Simulation summary

Formula  Space group  System  Theory  Volume per atom [Å³ per atom]  measured
Mg3PbSe4  Pm-3m  -  PET-OMAD-S (machine-learned potential)  22.8  -
rock salt SrTe  No. 225  pressurized to 1 GPa  PBEsol  35.2  -
hcp Hf  No. 194  biaxially strained by +1% in the (0001) plane  PET-OMat-S (machine-learned potential)  22.7  unstrained Hf (P63/mmc): volume = 22.35 Å³/atom (diffraction)
pyrite-type FeTe2  -  -  PET-OMAD-S (machine-learned potential)  19.9  FeTe2 (Pnnm): volume = 21.44 Å³/atom (diffraction)
T2-MgAl2C2  P-3m1  +1% uniaxial strain along [11-20]  PBE  11.6  unstrained MgAl2C2 (P-3m1): volume = 11.49 Å³/atom (298 K, diffraction)
rhombohedral K4CdSb2  No. 166  -  PET-MAD-S 1.6 (machine-learned potential)  44.9  -
NbP  P-6m2  -  LDA  15.5  -
cassiterite (SnO2)  -  biaxially strained by +0.75% in the (001) plane  PBEsol  12.3  unstrained SnO2 (P42/mnm): volume = 11.92 Å³/atom (diffraction)
zinc blende InP  No. 216  uniaxial [111] strain of -2.4%  SevenNet-l3i5+D3(BJ) (machine-learned potential)  25.3  unstrained InP (F-43m): volume = 25.27 Å³/atom (diffraction)
B20 PtAl  No. 198  -  PBE  15.0  -
chalcopyrite CuTlS2  -  -  r2SCAN  22.2  volume = 21.87 Å³/atom (diffraction)
rock-salt MgS  Fm-3m  -  PBEsol+D3(BJ)  17.1  volume = 17.61 Å³/atom (diffraction)
rutile ZnF2  -  -  MS2  11.7  volume = 11.56 Å³/atom (293 K, diffraction)
cubic Rh  No. 225  -  PBE  14.1  volume = 13.75 Å³/atom (diffraction)
cubic AlAs  -  uniaxial [110] strain of -3%  GFN1-xTB (tight binding)  21.4  unstrained AlAs (F-43m): volume = 22.67 Å³/atom (diffraction)
InBN2  P-4m2  -  PBEsol  9.9  -